DFT results

LiAgAsCl6 (space group No. 5) / r2SCAN / formation energy -0.95 eV atom⁻¹
Zn2Ge2P3Bi (space group C2) / PET-OMAD-S (machine-learned potential) / formation energy -0.06 eV atom⁻¹
Ag2AlGaSSe3 (space group No. 1) / PBEsol / formation energy -0.53 eV atom⁻¹
NaBaScWO6 (space group No. 216) / BLYP / formation energy -3.04 eV atom⁻¹
RuCu8 (space group No. 139) / r2SCAN+rVV10 / formation energy 0.14 eV atom⁻¹
ordered HfS1.5Se0.5 (space group No. 6) / r2SCAN (remark: doubtful: it includes the strain energy of another functional's geometry) / formation energy -1.76 eV atom⁻¹
K3Sc3Se2STe3 (space group No. 8) / TM / formation energy -1.51 eV atom⁻¹
ordered Hf0.75Ti0.25N (space group No. 25) / r2SCAN+rVV10 / formation energy -2.00 eV atom⁻¹
NiPtAl2 (space group No. 225) / PET-OMat-S (machine-learned potential) / formation energy -0.81 eV atom⁻¹
Li2BF5 (space group No. 141) / PBEsol / formation energy -2.95 eV atom⁻¹
Hf2H4Se3S (space group No. 8) / HSE06+D3(BJ) / formation energy -0.93 eV atom⁻¹
SrGeF6 (space group No. 225) / PET-MAD-S 1.6 (machine-learned potential) / formation energy -3.32 eV atom⁻¹
TlHSe (space group P-1) / SCAN+rVV10 (remark: doubtful: it includes the strain energy of another functional's geometry) / formation energy -0.11 eV atom⁻¹
karrooite (MgTi2O5) / r2SCAN+rVV10 / formation energy -3.32 eV atom⁻¹ [experimental value: formation enthalpy = -2509 kJ/mol (298 K, NIST-JANAF thermochemical tables)]
TaV5Sn6 (space group No. 71) / PBEsol / formation energy -0.06 eV atom⁻¹
RuBiSe (space group No. 14) / r2SCAN / formation energy -0.30 eV atom⁻¹
In3BAsSb3 (space group No. 160) / PET-OMat-S (machine-learned potential) / formation energy 0.17 eV atom⁻¹
TiMoC2 (space group No. 160) / RPA@r2SCAN / formation energy -0.55 eV atom⁻¹
TaW4 (space group No. 139) / PBEsol / formation energy -0.08 eV atom⁻¹
MgBe2As2 (space group No. 164) / r2SCAN / formation energy -0.45 eV atom⁻¹
L10 FePt (space group P4/mmm) / HSE06 / formation energy -0.54 eV atom⁻¹ [experimental value: formation enthalpy = -0.238 eV per atom (give or take 0.02)]
Zr2ZnN (space group P63/mmc) / PBEsol / formation energy -1.06 eV atom⁻¹
FrLaS2 (space group No. 194) / PET-MAD-S 1.6+D3(BJ) (machine-learned potential) / formation energy -2.20 eV atom⁻¹
RaSnO3 (space group No. 221) / HSE06 (remark: doubtful: it includes the strain energy of another functional's geometry) / formation energy -2.14 eV atom⁻¹